According to GGA-PBEsol, K2PbF4 (space group I4/mmm) has a density of 3.916 g/cm³, a mean distance to the nearest neighbour of 2.399 Å, a lattice constant a of 4.758 Å, a lattice constant c of 13.54 Å and a mean distance from the Pb site to its 6 nearest neighbours of 2.380 Å.
According to PET-MAD-S 1.6 (machine-learned potential), Rb4PtPdC4 (space group P-3m1) (+3% biaxial strain parallel to (0001)) (remark: without LO-TO splitting) has a highest zone-center phonon of 1810 cm⁻¹.
At the PET-OMat-S (machine-learned potential) level, TaMoN2 (space group P4/mmm) shows a bulk modulus of 326 GPa.
According to optB88-vdW, CaFCl (space group P4/nmm) has a volume of 17 Å³ per atom. Experiment gives CaFCl (P4/nmm) a volume of 17.23 Å³/atom (diffraction).
According to r²SCAN, In2GaAlS6 (space group P-6m2) (external pressure of 1.5 GPa) (remark: doubtful) has a hole mass (harmonic mean over directions) of 1.008 m_e.
According to rev-vdW-DF2, VMnFe4 (space group P-6m2) (remark: doubtful) has a largest spin moment on one atom of 2.807 μB.
According to PBE+D3(BJ), MoWS2Se2 (space group P-6m2) has a density of 7.496 g/cm³, a mean distance to the nearest neighbour of 2.468 Å, a lattice constant a of 3.211 Å, a lattice constant c of 12.45 Å and a mean distance from the Mo site to its 6 nearest neighbours of 2.515 Å.
According to GGA-PBEsol, BaCd2P2 (space group P-3m1) has a calculated smallest direct gap of 0.527 eV. In experiments on BaCd2P2 (P-3m1), the band gap is 1.51 eV (extrapolated with Varshni's formula, for 0 K, by photoluminescence).